rhombohedral CuFe (space group R-3m, #166) / EAM (force field) / mean atomic volume 12 Å^3/atom
hexagonal SbNbTe4 (space group P-6m2, #187) / r2SCAN+rVV10 / electronic density of states near the Fermi level (within about 0.2 eV) 0.782 states/eV per atom
GeSnSe4, sheet, on the lattice of ZrSnSe4 / PBEsol / valence band maximum below the vacuum level 5.9 eV
trigonal PdNa2C2 (space group P-3m1, #164) / PBEsol / mean atomic volume 18 Å^3/atom
trigonal SnPb2S3 (space group P-3m1, #164) / LDA (VWN) / calculated E_gap 0.0 eV
vaterite CaCO3 (Ama2 model) / HSE06@PBE / calculated E_gap 6.7 eV
CaCH2O3Cl (space group C2/m), -1% biaxial strain in the (001) plane / PET-MAD-S 1.6 (machine-learned potential) / E_strain 1.078 meV per atom / mean biaxial stress (tension positive) -1.459 GPa
CuO (space group Fm-3m) / PBE / mean atomic volume 10 Å^3/atom; vs experiment: CuO (C2/c): volume 10.13 Å³/atom (diffraction)
Ga2TeS (space group Fmmm), at 1.5 GPa / r2SCAN / calculated E_gap 0.0 eV
monoclinic GaIn2Se3 (space group C2/m, #12), -1.5% biaxial strain in the (001) plane / PBE+D3(BJ) / unit-cell edge length a 11.25 angstrom / cell parameter along the b axis 3.953 angstrom / lattice parameter c 14.34 angstrom / calculated density 5.959 g/cm3 / mean nearest-neighbour (NN) spacing 2.579 angstrom / shortest In–neighbor distance in the first coordination shell 2.656 angstrom
NdZn2Si2 (space group I4/mmm), at 8 GPa / LDA / magnetic moment 0.7 μ_B/atom
tetragonal MoWO6 (space group P4/mmm, #123) / PBE (remark: doubtful: the gap is so narrow that the bands may be inverted) / direction-averaged hole mass mh (harmonic mean) 1.908 m_0
antiperovskite PbCa3O, at 3 GPa / HSE03 / calculated lowest direct band-gap energy E_dir 0.161 eV
orthorhombic VHf3O8 (space group Pmm2, #25) / MACE-MPA-0 (machine-learned potential) (remark: without LO-TO splitting) / highest phonon wavenumber at q = 0 (without LO–TO splitting) 721 1/cm
trigonal AlScBN3 (space group P-3m1, #164) / rVV10 / mean atomic volume 13 Å^3/atom
tetragonal Al2CH2 (space group I-4m2, #119) / HSE06@PBE / calculated E_gap 2.4 eV